Q: What does PBEsol give for AlB2-type NbB2 (space group P6/mmm)?
A: The electronic DOS in a window of about ±0.2 eV centered on the Fermi energy is 0.333 states/eV per atom and the ⟨vF⟩ is 8.286 10⁵ m/s.

Task: estimate the r2SCAN result for intermetallic RuBi2 (space group Pnnm).
Answer: θD from elastic constants 264.5 K

Task: estimate the WC result for awaruite (Ni3Fe) (at 7.5 GPa).
Answer: computed energy gap 0.0 eV

Task: estimate the r2SCAN result for Rb3K2Mn3O6 (space group I-42d).
Answer: net magnetic moment μ 1.0 μB/atom

Q: What does TPSS give for intermetallic Cu2IrAg (space group C2/m) (remark: doubtful: it includes the strain energy of another functional's geometry)?
A: The formation energy is 0.2 eV/atom.

Task: estimate the rigid-ion Morse (force field) result for natisite-type Li2TiGeO5 (at 15 GPa) (remark: doubtful: it relaxed to a cell whose proportions differ from the given one's by over 8%).
Answer: volume per atom 10 Å³ per atom

Q: What does GW (G0W0@PBE) give for wurtzite AlN (space group P63mc) (+0.75% biaxial strain in the (0001) plane)?
A: The computed energy gap is 5.7 eV.
Experimentally, unstrained AlN (2H, P63mc) has a band gap of 6.2 eV (300 K).

Task: estimate the rev-vdW-DF2 result for V4SSeTe6 (space group P3m1).
Answer: formation energy -0.4 eV/atom

Q: What does PBE give for Li2H2AsCl (space group Pmm2)?
A: The formation energy is -0.6 eV/atom.

Q: What does PET-MAD-S 1.6+D3(BJ) (machine-learned potential) give for the tantalum niobium oxide TaNbO5 (space group Pmn2_1) ((010)-plane biaxial strain: -0.75%)?
A: The volume per atom is 14 Å³ per atom.

Q: What does LDA give for trigonal Te (space group P3121) (-1.2% uniaxial strain along [1-100])?
A: The strain-induced change in total energy is 0.457 meV/atom and the uniaxial stress (tension positive) is -0.418 GPa.

Task: estimate the PBEsol result for MgTe (space group P63mc) (+2% uniaxial strain along [11-20]) (remark: without LO-TO splitting).
Answer: top zone-centre optical mode 274 cm⁻¹

Q: What does HSE06@PBE give for InGaS3 (space group R3c) (remark: doubtful: the step to a band edge, which was taken from another method's bands, may not hold here)?
A: The computed lowest direct band-gap energy E_dir is 1.088 eV.
In the lab, InGaS3 (P61) shows a band gap of 2.73 eV (imaging spectroscopic ellipsometry).

Task: estimate the PET-OMat-S+D3(BJ) (machine-learned potential) result for ZrPCl (space group P3m1) ((0001)-plane biaxial strain: +1.6%).
Answer: strain-induced change in total energy 4.671 meV/atom and average in-plane stress (tensile positive) 1.864 GPa

Q: What does PBE give for the barium niobium manganese antimonide BaNbMnSb2 (space group I-4m2) (in the BaNbMnAs2 lattice)?
A: The net magnetic moment μ is 0.4 μB/atom.

Task: estimate the PBE result for HfSi2O6 (space group C2) (+1.6% biaxial strain in the (001) plane, other dimensions held).
Answer: effective mass of electrons 0.58 m₀

Task: estimate the rSCAN result for a sheet of Zr2TaNbS4Se4 (remark: doubtful).
Answer: electronic DOS in a window of about ±0.2 eV centered on the Fermi energy 0.467 states/eV per atom

Q: What does LDA give for the cadmium titanium oxide CdTiO3 (space group Imma) (in the ZnTiO3 lattice)?
A: The computed lowest direct band-gap energy E_dir is 2.078 eV.
In experiments on unstrained CdTiO3 (Pnma), the band gap is 2.8 eV (powder, diffuse reflectance).

Q: What does PBEsol give for Zn4SnSiO8 (space group I-4)?
A: The effective mass of electrons is 0.25 m₀.

Task: estimate the SCAN result for PbZnSSe (space group P4/mmm) (remark: doubtful: it includes the strain energy of another functional's geometry).
Answer: formation energy -0.4 eV/atom

Task: estimate the PBEsol result for Cd2GaTaP4 (space group Pmm2).
Answer: arithmetic mean of the Voigt and Reuss shear moduli 17.77 GPa, E_VRH 49.27 GPa, Poisson's ratio (Hill) 0.386, longitudinal wave speed cL in a polycrystal 4.201 km s⁻¹, isotropic aggregate VS 1.811 km s⁻¹ and θD from elastic constants 214.3 K

Task: estimate the PBE+U result for the potassium sodium manganese oxide KNaMnO2 (space group Cccm).
Answer: net magnetic moment μ 0.0 μB/atom

Q: What does PBE+D3(BJ) give for the tungsten vanadium selenide W3VSe8 (space group P3m1)?
A: The net magnetic moment μ is 0.1 μB/atom.

Q: What does r2SCAN give for the tin silicide Sn2Si (space group Imma) (uniaxial [010] strain of +1%)?
A: The volume per atom is 30 Å³ per atom.